With LDA, we obtain for the Ni3AgZn4(010) surface in Cmmm (18.0 Å thick layer) (remark: doubtful: it includes the strain energy of another functional's geometry) an E_surf of 2.2 J m⁻².

Calculations on ordered K0.5Na0.5 in Pm-3m with r2SCAN (remark: doubtful) yield a mixing energy relative to K and Na in the Im-3m structure of 19.75 meV atom⁻¹.

With WC, we obtain for the CuAl3(111) surface in Pm-3m (9.0 Å thick layer) (remark: doubtful: it includes the strain energy of another functional's geometry) an E_surf of 0.9 J m⁻².

Calculations on the wurtzite BN(11-20) surface (12.8 Å thick layer) with PBE0@PBE yield a computed direct band gap of 6.483 eV. Experimentally, BN (hexagonal (layered), P63/mmc) has a smallest direct gap of 6.42 eV (film, 300 K, photocurrent excitation spectroscopy).

Calculations on the ordered InAs0.6Sb0.4(11-20) surface in R3m (6.6 Å thick layer) with PBEsol yield a valence band maximum below the vacuum level of 4.8 eV.

With PBE, we obtain for a (0001)-cut slab of Pb (approximately 15 Å thick, with Ge on the outermost Pb sites) a work function Φ of 4.4 eV.

Calculations on ordered Na0.5Li0.5Cl in P4/mmm with PBEsol yield a cell parameter a of 3.796 Å and a cell length c of 5.365 Å.

Calculations on the HgP4(010) surface in P2_1/c (15.6 Å thick layer) with PET-OMAD-S (machine-learned potential) yield an E_surf of 0.6 J m⁻².

Calculations on SnGeSTe in Cm with BLYP yield a computed energy gap of 0.6 eV.

With r²SCAN+D4, we obtain for the LaCuOSe(100) surface in P4/nmm (6.0 Å thick layer) (remark: doubtful: it includes the strain energy of another functional's geometry) an E_surf of 1.0 J m⁻².

Calculations on a neutral Al_Ru center in RuCoAl2 in Fm-3m (simulation box of 32 atoms) with rev-vdW-DF2 yield a density of electronic states g(E) within roughly 0.4 eV on either side of the Fermi level of 0.356 states/eV per atom.

With r2SCAN, we obtain for LaB2C2 in P4/mbm a density of electronic states g(E) within roughly 0.4 eV on either side of the Fermi level of 0.179 states/eV per atom.

With revPBE, we obtain for the IrCo2Ni(110) surface in Pmmm (6.3 Å thick layer) (remark: not the ground state) a computed energy gap of 0.0 eV.

Calculations on FePt2Ni in P4/mmm with PBE yield an average volume per atom of 14 A^3/atom.

With r2SCAN, we obtain for CuAg3 in Pm-3m an average volume per atom of 16 A^3/atom.

With PBE, we obtain for PtNiGe2 in Pmn2_1 an average volume per atom of 16 A^3/atom.

Calculations on the (11-20) surface of CaCN2 in R-3m (3.7 Å film) with LDA yield a computed direct band gap of 3.798 eV.

Calculations on Sn2Ge6TeSSe6 in Cm with HSE03 yield a computed energy gap of 1.1 eV.

Calculations on TiTaSiGe in Cm with PBE yield a heat of formation of -0.3 eV atom⁻¹.

Calculations on the ScAlO3 perovskite(001) surface in Pnma (9.9 Å thick layer) with PBEsol (remark: doubtful: it includes the strain energy of another functional's geometry) yield an E_surf of 1.9 J m⁻².

With HSE06@PBE, we obtain for ordered SnS1.75Se0.25 in Cm a computed direct band gap of 1.838 eV.

With PBE, we obtain for the Fe2CoAu(110) surface in Pmmm (6.5 Å thick layer) a density of electronic states g(E) within roughly 0.2 eV on either side of the Fermi level of 0.985 states/eV per atom and a highest spin magnetic moment among all atomic sites of 2.904 μ_B.

With PBEsol+D3(BJ), we obtain for the face-centered cubic Mg(311) surface (6.8 Å thick layer) a density of electronic states g(E) within roughly 0.2 eV on either side of the Fermi level of 0.525 states/eV per atom.

Calculations on a neutral Mo_Se center (site 4 of 4) in ordered W0.25Mo0.75Se2 in Pmm2 (relative to the pure elements, supercell of 24 atoms) with r²SCAN+rVV10 yield an E_form of 4.9 eV.